Computed values

Formula; Space group; System; expt.; Theory; Remark; Result
Al₂Co₃O₁₂Si₃; Ia3̄d; -; -; revTPSS; -; bulk modulus 180 GPa
C14 Os₂Y; P6₃/mmc; -; formation enthalpy -74.4 kJ/mol (powder, direct synthesis calorimetry at 1473 K); BEEF-vdW; -; formation energy from the elements -0.30 eV atom⁻¹
cassiterite (tin dioxide); -; -; Debye temperature 570 K; r2SCANh; -; Debye temperature θD 557 K
InBr; Cmcm; -; formation enthalpy -41.9 kcal/mol (298 K); r²SCAN; -; formation energy from the elements -0.77 eV atom⁻¹
B2 zirconium cobalt; Pm3̄m; -; volume 16.09 Å³/atom (diffraction); PBE; -; volume per atom 16.3 A^3/atom
Ca3Al2Si3O12; Ia-3d; -; -; revPBE; -; calculated energy gap 4.98 eV
C15 HfMo₂; -; -; volume 17.90 Å³/atom (diffraction); r²SCAN; -; volume per atom 17.9 A^3/atom
monoclinic thallium gallium diselenide; C2/c; on the r2SCAN+rVV10 structure; band gap 1.93 eV; r2SCANh; -; calculated energy gap 2.00 eV
cubic perovskite strontium germanate; -; -; smallest direct gap 3.5 eV (cubic perovskite); SCAN; -; calculated minimum direct band gap 1.54 eV
antifluorite sodium telluride; -; -; a = 7.329 Å (antifluorite); HSE06; -; unit-cell parameter a 7.294 Å
FeGe₃K₂Se₈; P2₁; -; volume 28.22 Å³/atom (153 K, diffraction); PBE0; -; volume per atom 30.9 A^3/atom
perovskite potassium copper fluoride; I4/mcm; -; a = 4.141 Å (tetragonal polytype, I4/mcm, perovskite subcell); optB88-vdW; -; "unit-cell parameter a 5.831 Å; cell length c 7.907 Å"
B20 cobalt monosilicide; -; -; a = 4.447 Å (FeSi type (B20), X-ray diffraction); BLYP; -; unit-cell parameter a 4.503 Å
α-sodium hexafluoroaluminate; -; -; -; BLYP; -; calculated energy gap 6.68 eV
palladium; -; -; shear modulus 43 GPa (polycrystal, 298 K, coarse-grained, ultrasonic), Young's modulus 123 GPa (polycrystal, 293 K), Poisson's ratio 0.39 (fcc), C11 234.1 GPa (0 K, adiabatic), C12 176.04 GPa (single crystal, 300 K); LDA; -; "G_iso 56.1 GPa; isotropic Young's modulus 156 GPa; Poisson's ratio (polycrystalline average) 0.386; C11 274 GPa; C12 205 GPa; C13 205 GPa"
EuGeLi₂S₄; I4̄2m; -; -; r²SCAN; -; volume per atom 20.5 A^3/atom
ReSi; P213; -; a = 4.774 Å (FeSi type); RPBE; -; unit-cell parameter a 4.817 Å
C14 Fe₂Ta; -; -; -; rVV10; -; total magnetic moment per atom 0.15 μB/atom
CdCu₃O₁₂Ti₄; Im3̄; -; -; HSEsol; of the electrons alone, at long wavelengths; "index of refraction (n) 2.46; refractive index anisotropy (Δn) 0.000"
Na₂OSb₂Ti₂; I4/mmm; -; -; PBEsol; in its own antiferromagnetic order; total magnetic moment per atom 0.00 μB/atom
potassium metaborate; R3̄c; -; formation enthalpy -981.6 kJ/mol (298.15 K); r²SCAN; -; formation energy from the elements -2.46 eV atom⁻¹
NaB15; Imma; on the r2SCAN structure; -; HSE06 with spin-orbit coupling; -; calculated minimum direct band gap 0.46 eV
H₂Mg₇O₁₆Si₄; C2; -; Mg1.75SiH0.5O4 (alloy, hydrous wadsleyite, Imma): bulk modulus 153 GPa (single crystal, isothermal, K' fixed at 4, high-pressure X-ray diffraction); HSE06; -; bulk modulus 143 GPa
rock salt zirconium nitride; Fm3̄m; -; formation enthalpy -87 kcal/mol (298 K); revPBE+D3; -; formation energy from the elements -1.88 eV atom⁻¹
La₅Si₃; I4/mcm; -; -; LDA; -; total magnetic moment per atom 0.00 μB/atom
NaBO2; R-3c; -; a = 11.94, c = 6.49 Å; LAK; -; "unit-cell parameter a 11.799 Å; cell length c 6.322 Å"
2H graphite (carbon); -; -; volume 8.82 Å³/atom (diffraction); optB88-vdW; -; volume per atom 8.8 A^3/atom
Ba₂BiInS₅; Cmc2₁; -; a = 4.253, b = 18.252, c = 12.685 Å (293 K, diffraction, on the paper's own axes); r²SCAN; -; "unit-cell parameter a 4.197 Å; unit-cell parameter b 18.570 Å; cell length c 12.924 Å"
D023 hafnium trialuminide; -; -; a = 3.988, c = 17.157 Å (diffraction); r2SCAN+rVV10; -; "unit-cell parameter a 3.968 Å; cell length c 17.041 Å"
hexagonal GaInO₃; P6₃/mmc; -; -; r²SCAN; -; E_coh 4.69 eV atom⁻¹
P₂S₈Zn₃; P4̄n2; -; volume 21.31 Å³/atom (diffraction); vdW-DF-cx; -; volume per atom 20.8 A^3/atom
Cu₂Y; Imma; -; a = 4.308, b = 6.891, c = 7.303 Å (diffraction, on the paper's own axes); B3LYP; -; "unit-cell parameter a 4.300 Å; unit-cell parameter b 7.142 Å; cell length c 7.508 Å"